Computed values

Within hybrid DFT (HSE06), tetragonal CaSnSe₂ (P4/mmm, No. 123) is found to have an atomic volume of 26.9 A^3/atom. monoclinic Cs₂Cd₄ZnSnSe₈ (C2/c, No. 15) was studied in r2SCAN+rVV10, where its mass per unit volume equals 5.12 g/cm³, its decomposition energy ΔE_d (compound minus competing phases) equals 4 meV/atom and its atomization energy per atom equals 2.99 eV per atom. Within hybrid DFT (HSE06), orthorhombic CaMnSiS₄ (Ama2, No. 40) is found to have an ω_max(Γ) in HSE06 without LO-TO splitting of 557 cm-1. orthorhombic Ac₂CuSbSe₅ (Pnma, No. 62) was studied in derived from perturbation theory for the dielectric response (r2SCAN), where its ⟨Z*⟩(Sb) equals 5.04 e and its refractive index for light polarised along the slowest principal axis equals 3.46. trigonal BaNi₂F₆ (P3̄1m, No. 162) was studied in r2SCAN+U, where its calculated min. direct gap equals 5.10 eV. hexagonal Mg₂NbB₆ (P6/mmm, No. 191) was studied in DFT (r2SCAN), where its atomic volume equals 9.3 A^3/atom. LiMgAlF6 (P312) was studied in DFT (r2SCAN), where its atomic volume equals 9.8 A^3/atom. orthorhombic Cd₅P₂I₄ (C222, No. 21) was studied in DD-RSH-CAM with spin-orbit coupling, where its calculated energy band gap equals 2.54 eV. Within r2SCAN+U, monoclinic MgWO₄ (C2/m, No. 12) is found to have an E_form of -2.55 eV per atom. As measured, MgWO4 (monoclinic, P2/c) has a formation enthalpy of -1533.9 kJ/mol (298 K). Within DFT-PBEsol, hexagonal LaPd₂Cd₃ (P6/mmm, No. 191) is found to have a mass per unit volume of 9.14 g/cm³, a decomposition energy ΔE_d (compound minus competing phases) of 46 meV/atom and a DOS(E_F) of 0.74 per eV per atom. Within DFT (r2SCAN), Sc2Ti3O9 (Cmcm) is found to have an atomic volume of 12.1 A^3/atom. Within r2SCAN+U, Rh2O3(II)-type Fe₂O₃ (Pbcn, No. 60) is found to have an E_form of -1.65 eV per atom. In the lab, Fe2O3 (trigonal, R-3c) shows a formation enthalpy of -824 kJ/mol. half-Heusler HfCoSb (temperature: 300) was studied in Boltzmann equation in r2SCAN, where its average κ_L (r2SCAN, 300 K) equals 22.3 W/mK, its minimum principal component of κ_ph(300 K) from the BTE at the r²SCAN level equals 22.25 W/mK, its κ_L anisotropy (max/min) at room temperature from the r²SCAN phonon BTE equals 1.00, its mean ratio of phonon line width to phonon frequency at room temperature (DFT-BTE, r2SCAN) equals 0.49 % and its fractional contribution of intermode tunnelling to κ_ph at room temperature from the phonon Boltzmann equation in r2SCAN equals 0.30 %. Measurements on it find a thermal conductivity of 17 W/(m K) (300 K). Within DFT (r2SCAN), Zr5Ge3 (P63/mcm) is found to have an E_form of -0.87 eV per atom. The (20-21) surface of PdGaO2 (P63/mmc) was studied in DFT (r2SCAN), where its surface formation energy equals 1.40 J/m^2. Within DFT (r2SCAN), Li2NiPt3 (P-62m) is found to have a mass per unit volume of 13.42 g/cm³, a decomposition energy ΔE_d (compound minus competing phases) of 92 meV/atom, an atomization energy per atom of 4.54 eV per atom and a DOS(E_F) of 0.47 per eV per atom. orthorhombic BeIn₂SnAs₂P₂(311) surface (Fmm2, No. 42) was studied in DFT (r2SCAN), where its surface formation energy equals 0.78 J/m^2. monoclinic Mg₂Fe₃Si₃N₈ (C2, No. 5) was studied in DFT (r2SCAN), where its mass per unit volume equals 4.01 g/cm³, its decomposition energy ΔE_d (compound minus competing phases) equals 87 meV/atom, its atomization energy per atom equals 5.19 eV per atom and its DOS(E_F) equals 0.38 per eV per atom. Within r2SCAN with independent particles and HSE06's gap, where absorption reaches 1 per μm, monoclinic MgZnAl₂Sb₂Te₂ (P2₁, No. 4) (gap: HSE06, wavelength: 633, thickness: 500) is found to have an absorption onset (α = 1 μm⁻¹) of 2.39 eV. orthorhombic Ti₂BeB₃ (Imm2, No. 44) was studied in DFT (r2SCAN), where its atomic volume equals 9.1 A^3/atom. Within DFT (r2SCAN), monoclinic CoV₂Se₄ (C2/m, No. 12) is found to have a G of 44 GPa and an E-modulus of 109 GPa. tetragonal RuAl₃ (P4₂/mnm, No. 136) was studied in DFT (r2SCAN), where its bulk modulus equals 123 GPa. Within hybrid DFT (HSE06), orthorhombic CdZnTeS (Pca2₁, No. 29) is found to have an atomic volume of 26.6 A^3/atom. trigonal Mo₂SiSe₄S₂ (P3̄m1, No. 164) was studied in r2SCAN+rVV10, where its atomic volume equals 19.8 A^3/atom. tetragonal HfTaWB₂ (P4/mbm, No. 127) was studied in DFT-PBEsol, where its net magnetic moment μ equals 0.00 μB/atom. RhBi2 (P-1) was studied in optB86b-vdW, where its E_form equals -0.18 eV per atom. Within DFT (r2SCAN), rhombohedral HfNbN₂(101̄4) surface (R3̄m, No. 166) is found to have a work function Φ of 2.33 eV. hexagonal ScW₂C₃ (P6₃/mcm, No. 193) was studied in DFT (r2SCAN), where its calculated energy band gap equals 0.00 eV. Within r2SCAN+U, tetragonal HgNiPtO₄ (P4₁22, No. 91) (temperature: 300, grain: 50) (remark: without scattering by spins) is found to have a largest principal value of the r2SCAN+U BTE lattice thermal conductivity tensor at room temperature of 3.27 W/mK, a directionally averaged isotopically pure lattice thermal conductivity κ_lat at room temperature from the Boltzmann transport equation with r²SCAN+U of 2.91 W/mK, an a-axis lattice thermal conductivity κ_lat at room temperature (r2SCAN+U, phonon BTE) of 2.66 W/mK, a r2SCAN+U phonon thermal conductivity in the b direction at room temperature from the Boltzmann transport equation of 2.66 W/mK and a lattice thermal conductivity along the c axis at room temperature (BTE, r2SCAN+U) of 3.27 W/mK. hexagonal InCTe (P6̄m2, No. 187) was studied in r2SCAN+rVV10, where its E_form equals -0.28 eV per atom. Within DFT (r2SCAN), tetragonal Cu₂CdSiO₄ (I4̄2m, No. 121) is found to have an E_form of -1.49 eV per atom. Within r2SCAN+rVV10, tetragonal Nb₃Pb₄BiTe₂ (P4/mmm, No. 123) is found to have a net magnetic moment μ of 0.00 μB/atom.